First-principles data

CsGdPo3Zn in Cmcm, #63 was studied in r2SCAN+rVV10, where its maximum spin moment within an atomic sphere equals 7.04 Bohr magnetons and its total energy of the lowest non-AM ordering minus that of the lowest AM ordering equals -1.0 meV per magnetic atom.
Within r2SCAN, CrRu2Si in Fm-3m, #225 is found to have a maximum spin moment within an atomic sphere of 2.24 Bohr magnetons.
FeO4W in Pbcn, #60 was studied in r2SCAN+U, where its maximum spin moment within an atomic sphere equals 3.47 Bohr magnetons, its mean spin splitting ⟨ΔE_s⟩ of the filled bands (topmost 1 eV) equals 0.004 eV, its mean spin splitting ⟨ΔE_s⟩ of the empty bands (lowest 1 eV) equals 0.023 eV and its total energy of the lowest non-AM ordering minus that of the lowest AM ordering equals 0.1 meV per magnetic atom. Experiment gives FeO4W (P2/c) an ordered moment of 4.75 μB (for Fe, 30 K, neutron powder diffraction).
Within r2SCAN, Ag2LaO2PuTe2 in P4mm, #99 is found to have a maximum spin moment within an atomic sphere of 4.38 Bohr magnetons.
Ni2RhRu in Cm, #8 was studied in r2SCAN, where its maximum spin moment within an atomic sphere equals 0.26 Bohr magnetons.
Within r2SCAN, BaF6Rh in Fm-3m, #225 is found to have a maximum spin moment within an atomic sphere of 0.59 Bohr magnetons.
Ba3NiO9Sb2 in P-3m1, #164 was studied in r2SCAN+U, where its maximum spin moment within an atomic sphere equals 1.73 Bohr magnetons.
As2BaOTi2 in P4/mmm, #123 was studied in r2SCAN, where its maximum spin moment within an atomic sphere equals 0.43 Bohr magnetons.
Within r2SCAN+U, Cu2Na3O6Sb in C2/m, #12 is found to have a maximum spin moment within an atomic sphere of 0.69 Bohr magnetons.
BrCl6HRu in C2, #5 was studied in r2SCAN+rVV10, where its maximum spin moment within an atomic sphere equals 1.19 Bohr magnetons.
Within r2SCAN+rVV10, Bi2Cs2PuS6 in C2/m, #12 is found to have a maximum spin moment within an atomic sphere of 4.04 Bohr magnetons.
Ge2MnPd8 in C2/m, #12 was studied in r2SCAN, where its maximum spin moment within an atomic sphere equals 4.17 Bohr magnetons.
Within r2SCAN+U, Na2Cu3(SeO3)4·4H2O in P21/c, #14 is found to have a maximum spin moment within an atomic sphere of 0.75 Bohr magnetons and a total energy of the lowest non-AM ordering minus that of the lowest AM ordering of -2.7 meV per magnetic atom.
Within r2SCAN, AuF6Mg in C2/c, #15 is found to have a maximum spin moment within an atomic sphere of 0.42 Bohr magnetons, a mean spin splitting ⟨ΔE_s⟩ of the filled bands (topmost 1 eV) of 0.012 eV, a mean spin splitting ⟨ΔE_s⟩ of the empty bands (lowest 1 eV) of 0.034 eV and a total energy of the lowest non-AM ordering minus that of the lowest AM ordering of 0.0 meV per magnetic atom.
Within r2SCAN+U+rVV10, Cl9Cr2Cs3 in P63/mmc, #194 is found to have a maximum spin moment within an atomic sphere of 2.68 Bohr magnetons and a total energy of the lowest non-AM ordering minus that of the lowest AM ordering of -0.9 meV per magnetic atom.
CrIr2Si in I4/mmm, #139 was studied in r2SCAN, where its maximum spin moment within an atomic sphere equals 2.55 Bohr magnetons.
Within r2SCAN, Ca2Fe6P5 in I4/mmm, #139 is found to have a maximum spin moment within an atomic sphere of 2.36 Bohr magnetons.
Within r2SCAN, Mn2N in P42/mnm is found to have a maximum spin moment within an atomic sphere of 3.23 Bohr magnetons and a total energy of the lowest non-AM ordering minus that of the lowest AM ordering of -35 meV per magnetic atom. Measurements on Mn2N (orthorhombic, Pbcn) find an ordered moment of 1.6 μB (for Mn, 120 K).
CrNbO4 in Pbcn, #60 was studied in r2SCAN+U, where its maximum spin moment within an atomic sphere equals 2.37 Bohr magnetons and its total energy of the lowest non-AM ordering minus that of the lowest AM ordering equals -25 meV per magnetic atom.
Within r2SCAN, AsGa3V12 in Pmmm, #47 is found to have a maximum spin moment within an atomic sphere of 1.05 Bohr magnetons.
Within r2SCAN, Ca2Co2Ga in Immm is found to have a maximum spin moment within an atomic sphere of 1.57 Bohr magnetons.
Within r2SCAN, Ac2S6TiV in P21/c, #14 is found to have a maximum spin moment within an atomic sphere of 2.16 Bohr magnetons, a mean spin splitting ⟨ΔE_s⟩ of the filled bands (topmost 1 eV) of 0.020 eV, a mean spin splitting ⟨ΔE_s⟩ of the empty bands (lowest 1 eV) of 0.019 eV and a total energy of the lowest non-AM ordering minus that of the lowest AM ordering of 8.4 meV per magnetic atom.
NpSb3Se8Tl3 in R-3m, #166 was studied in r2SCAN+rVV10, where its maximum spin moment within an atomic sphere equals 3.08 Bohr magnetons.
Br4CsOOs in C2/m, #12 was studied in r2SCAN+rVV10, where its maximum spin moment within an atomic sphere equals 0.90 Bohr magnetons.